SrAuAs [P-6m2], +0.8% biaxial strain in the (0001) plane by DFT (LDA) => volume 23.6 Å³ per atom
CS₁₄ [R3̄m], pressurized to 1 GPa by HSE06+D3 => volume 24.9 Å³ per atom [experimental value: CS14 (R-3m) at ambient pressure: volume = 25.30 Å³/atom (diffraction)]
Hf₂Ni₂AlAs [I4̄2d], +1% uniaxial deformation along [001] by hybrid DFT (HSE06) => volume 16.8 Å³ per atom
HfZr [P6̄m2], +2% (0001) biaxial strain by DFT (LDA) => volume 21.8 Å³ per atom
Zr₂FePd [P4/mmm], FM configuration by DFT (r2SCAN) => volume 17.6 Å³ per atom
Sb₃GaN₄ [P3m1] by DFT (PBEsol) => volume 18.0 Å³ per atom
rutile magnesium fluoride [P4₂/mnm], +3% (110) biaxial strain by TM => volume 11.3 Å³ per atom [experimental value: unstrained MgF2 (P42/mnm): volume = 10.73 Å³/atom (diffraction)]
CdZnSe₂ [Pna2₁] by PET-MAD-S 1.6 (machine-learned potential) => volume 25.6 Å³ per atom
MgLaIrGe₂ [C2] by MACE-MPA-0 (machine-learned potential) => volume 20.2 Å³ per atom
AgIn₄ [R3̄m] by MACE-MPA-0 (machine-learned potential) => volume 25.0 Å³ per atom
red lead [Pbam], pressurized to 3 GPa by DFT (PBEsol) => volume 15.7 Å³ per atom [experimental value: Pb3O4 (P42/mbc) at ambient pressure: volume = 18.20 Å³/atom (293 K, diffraction)]
V₂Al [I4/mmm] by PET-OMat-S (machine-learned potential) => volume 14.3 Å³ per atom
MgFeCl₆ [R3̄] by DFT (r2SCAN) => volume 21.7 Å³ per atom
Co4CuSe8 [F-43m] by PET-OMat-S (machine-learned potential) => volume 19.0 Å³ per atom
CaMgO₄ [P2₁/c] by hybrid DFT (HSE06) => volume 11.1 Å³ per atom
Sc₂MoO₆ [I4̄2m] by DFT (r2SCAN) => volume 12.2 Å³ per atom